DFT results

Calculations on the BiCuSeO(100) surface (P4/nmm) (film thickness 5.9 Å) with DFT (PBEsol) yield a work function φ of 4.06 eV.

With DFT (PBEsol), we obtain for the neutral $\mathrm{H_{i}}$ defect in Y$_{2}$TaNbO$_{8}$ (C2) (pure-element reservoirs, 24-atom supercell) a formation energy of 1.52 eV.

Calculations on a neutral C vacancy (site 3 of 3) in Ta3Ti2C5 (C2/m) (30-atom cell, from the pure elements) with LAK (remark: doubtful: it includes the strain energy of another functional's geometry) yield a formation energy of 0.78 eV.

Calculations on the neutral $\mathrm{Se_{S}}$ defect (site 3 of 3) in WMoS$_{3}$Se (P3m1) (pure-element reservoirs, 24-atom supercell) with rev-vdW-DF2 (remark: doubtful: it includes the strain energy of another functional's geometry) yield a formation energy of 0.66 eV.

Calculations on GaAl5PSb4As (Pm) with DFT (PBE) yield a computed VBM–CBM gap of 0.46 eV.

With rev-vdW-DF2, we obtain for the $\mathrm{P_{Se}}$ defect in WTiSe$_{2}$Te$_{2}$ (P-6m2) (P doping level: 12.5%) a unit cell dimension a of 3.430 Å, a c-axis length of 13.55 Å, an average distance from the dopant site to its 3 nearest neighbors of 2.453 Å and a change in cell volume per atom of -1.737 %.

Calculations on Na$_{2}$ZnHgH$_{6}$ (Fm-3m) with PET-MAD-S 1.6 (machine-learned potential) yield an atomic volume of 11.0 Å³/atom.

Calculations on the TiO$_{2}$(001) surface (Pnma) (film thickness 4.5 Å) with r2SCAN meta-GGA yield an ionisation energy of 6.65 eV. Measurements on TiO2 (P42/mnm) find an ionisation energy of 7.36 eV (single crystal, (001) face, photoelectron spectroscopy).

Calculations on Sn$_{2}$S$_{2}$SeTe (Cm) with rVV10 yield a formation energy per atom of -0.29 eV atom⁻¹.

Calculations on the neutral $\mathrm{Ga_{i}}$ defect in Ga$_{2}$CO (P3m1) (pure-element reservoirs, 36-atom supercell) with MS2 (remark: doubtful: it includes the strain energy of another functional's geometry) yield a formation energy of 1.97 eV.

Calculations on AlInGa2As4 (P-42m) with PET-OMat-S+D3(BJ) (machine-learned potential) yield an atomic volume of 24.2 Å³/atom.

Calculations on the $\mathrm{P_{C}}$ defect (site 6 of 8) in HfSiC$_{2}$ (P1) (on 1 of 16 sublattice sites) with r2SCAN meta-GGA (remark: doubtful: it includes the strain energy of another functional's geometry) yield a substitution energy of 0.49 eV.